When rhombohedral NaLiNb2O6 [R3, No. 146] is calculated with SevenNet-l3i5 (machine-learned potential), the cell volume per atom is 12.0 Å^3/atom.
When InGa2SbAs2 [C2] is calculated with GGA-PBEsol, the cell volume per atom is 26.5 Å^3/atom.
We ran GGA-PBE on cubic ZnHgIn4S8 [F-43m, No. 216] and found that its cell volume per atom is 23.2 Å^3/atom.
We ran GGA-PBE on FeB-type TiSi [Pnma, No. 62] and found that its cell volume per atom is 14.9 Å^3/atom.
When orthorhombic TiNiSi2 [Pmmn, No. 59] is calculated with PET-OMat-S (machine-learned potential), the cell volume per atom is 13.6 Å^3/atom.
When orthorhombic TaSi [Cmmm, No. 65] is calculated with GGA-PBE, the cell volume per atom is 15.8 Å^3/atom.
When trigonal Na2TeO3 [P-3, No. 147] is calculated with GGA-PBEsol, the cell volume per atom is 15.0 Å^3/atom. Measurements on Na2TeO3 (P21/c) find a volume of 14.67 Å³/atom (diffraction).
When monoclinic NiCuAl [Cm, No. 8] is calculated with EAM (force field) (remark: doubtful: it relaxed to a cell whose proportions differ from the given one's by over 8%), the cell volume per atom is 13.2 Å^3/atom.